DFT results

Experimentally, bulk LiGaSe2 (I-42d) has a band gap of 3.4 eV (powder, optical band gap). At the HSE06@PBE level, tetragonal lithium gallium diselenide(110) [I-42d] (slab thickness = 6.2 Å) shows a theoretical E_gap of 3.33 eV. According to HSE06@PBE, an isolated sheet of rhombohedral ordered InTe0.5Se0.5 [R3m] (2 monolayers) has a theoretical E_gap of 1.33 eV.